BP (P-6m2) by SevenNet-l3i5 (machine-learned potential) → volume 10.9 Å³ per atom; vs experiment: BP (F-43m): volume 11.68 Å³/atom (diffraction)
cubic TaC, at a pressure of 10 GPa by PET-OMAD-S (machine-learned potential) → volume 10.6 Å³ per atom; vs experiment: TaC (Fm-3m) at ambient pressure: volume 11.04 Å³/atom (diffraction)